According to r2SCAN+rVV10, Sn2KRbO3 (space group P213, No. 198) has a volume per atom of 21.5 Å³ per atom.
Measurements on Ta2MgO6 (P42/mnm) find a volume of 11.38 Å³/atom (diffraction). At the r2SCAN meta-GGA level, trirutile-type Ta2MgO6 shows a volume per atom of 11.4 Å³ per atom.
At the r2SCANh level, Be24Zn7GeTe32 (space group P-42m, No. 111) shows a volume per atom of 24.2 Å³ per atom.
At the r2SCAN meta-GGA level, Ti2Hg4Te3S (space group P3m1, No. 156) (spin-restricted) shows a volume per atom of 26.5 Å³ per atom.
At the HSE06 hybrid DFT level, Rb12SiTe3F10 (space group Im-3m, No. 229) shows a volume per atom of 27.0 Å³ per atom.
At the r2SCAN meta-GGA level, ReV2 (space group P-3m1, No. 164) shows a volume per atom of 13.5 Å³ per atom.
At the r2SCAN meta-GGA level, CaBaK2H6 (space group P21/c, No. 14) shows a volume per atom of 20.5 Å³ per atom.
According to revTPSS, Ga7Mo16B16 (space group Pmm2, No. 25) has a volume per atom of 11.1 Å³ per atom.
According to r2SCAN meta-GGA, Os2W12Nb2Ta2Hf (space group C2/m, No. 12) has a volume per atom of 16.3 Å³ per atom.
At the r2SCAN meta-GGA level, Pt5Si9 (space group P63/mmc, No. 194) shows a volume per atom of 16.0 Å³ per atom.
At the r2SCAN meta-GGA level, ZnCo2Mo (space group Fm-3m, No. 225) shows a volume per atom of 12.3 Å³ per atom.
At the rev-vdW-DF2 level, Ga8SbBr8Cl7 (space group P1) shows a volume per atom of 30.5 Å³ per atom.
According to DFT (PBEsol), ZrBiBaKO6 (space group F-43m, No. 216) has a volume per atom of 14.5 Å³ per atom.
At the r2SCAN meta-GGA level, RhFe2B2 (space group Cmmm, No. 65) shows a volume per atom of 9.6 Å³ per atom.
According to r2SCAN meta-GGA, Hg2ZrScB3 (space group P-3m1, No. 164) has a volume per atom of 14.5 Å³ per atom.
According to r2SCAN meta-GGA, CuZrSi (space group Pnma, No. 62) has a volume per atom of 15.4 Å³ per atom.
At the r2SCAN meta-GGA level, Ir4Re (space group I4/m, No. 87) shows a volume per atom of 14.3 Å³ per atom.
Experimentally, Mn3B4 (Immm) has a volume of 8.24 Å³/atom (diffraction). According to r2SCAN meta-GGA, Mn3B4 (space group Immm, No. 71) has a volume per atom of 8.2 Å³ per atom.
According to r2SCAN meta-GGA, PbSr6GeO2 (space group R32, No. 155) has a volume per atom of 26.7 Å³ per atom.
According to HSE06 hybrid DFT, NbTiGdO6 (space group P21/c, No. 14) has a volume per atom of 11.9 Å³ per atom.
According to r2SCAN meta-GGA, ReMo2AuBi4O16 (space group P1, No. 1) has a volume per atom of 14.9 Å³ per atom.
At the r2SCAN+rVV10 level, W2CuNd6O13Cl5 (space group P-1, No. 2) shows a volume per atom of 14.6 Å³ per atom.
At the r2SCAN+rVV10 level, PbSb3N36 (space group P1, No. 1) shows a volume per atom of 14.1 Å³ per atom.
At the r2SCAN meta-GGA level, Ti2BC (space group P-3m1) (no spin) shows a volume per atom of 10.7 Å³ per atom.
At the r2SCAN meta-GGA level, GaIn7O12 (space group C2/c, No. 15) shows a volume per atom of 12.7 Å³ per atom.
According to r2SCAN meta-GGA, Ga12Mg17 (space group I-43m, No. 217) has a volume per atom of 19.3 Å³ per atom.
According to r2SCAN meta-GGA, Ga7InMg4Te16 (space group P1, No. 1) has a volume per atom of 32.9 Å³ per atom.
At the r2SCAN meta-GGA level, MnCaO2 (space group R-3m, No. 166) shows a volume per atom of 12.2 Å³ per atom.
According to r2SCAN+rVV10, Zn4Co4La7LiNaB4 (space group I4mm, No. 107) has a volume per atom of 20.8 Å³ per atom.
When Mg2BaSb2 (P-3m1) is measured, the volume is 31.92 Å³/atom (diffraction). According to r2SCAN meta-GGA, Mg2BaSb2 (space group P-3m1, No. 164) has a volume per atom of 32.6 Å³ per atom.
At the r2SCAN meta-GGA level, Mn31OsN32 (space group Pm-3m) shows a volume per atom of 9.2 Å³ per atom.
According to r2SCAN meta-GGA, Ga4Co3 (space group Amm2, No. 38) has a volume per atom of 12.7 Å³ per atom.